DFT results

In experiments on La2O2S (P-3m1), the formation enthalpy is -1724 kJ/mol (powder, average of compiled experimental values). We ran r²SCAN+rVV10 on hexagonal La₂O₂S and found that its formation energy is -3.51 eV per atom.